First-principles data

TaGeSi [I4mm], lattice fixed to that of WGeSi
functional: LDA
total density of states (TDOS) at EF: 0.259 states/eV per atom
average Fermi velocity: 8.262 10⁵ m/s

trigonal elemental selenium [P3_221], at a pressure of 4 GPa
functional: r2SCAN+D3(BJ)
cell volume per atom: 23.0 Å³/atom
experimental value: Se (P3121) at ambient pressure: volume 26.10 Å³/atom (diffraction)

Re2MoO9 [P4/mmm]
functional: LDA
density of states N(E) averaged over approximately EF ± 0.4 eV: 0.173 states/eV per atom

ordered In2S1.5Se1.5 [R32], (10-10) plane strained biaxially by -3.6%, remaining dimensions unchanged
functional: r2SCANh
remark: doubtful: the step to a band edge, which was taken from another method's bands, may not hold here
calculated VBM–CBM gap: 0.87 eV

TaRu3 [Pm-3m]
functional: PET-OMat-S (machine-learned potential)
cell volume per atom: 14.8 Å³/atom

ordered SrSe0.25S0.75 [Pm-3m]
functional: HSE
calculated lowest direct bandgap: 3.288 eV

PtHg2 [P4/mmm]
functional: r²SCAN
remark: without LO-TO splitting
ω_max(Γ): 159 cm^-1

Ag2Nb8O21 [C2/m]
functional: LAK
hole conductivity effective mass (directional harmonic mean): 2.654 m_0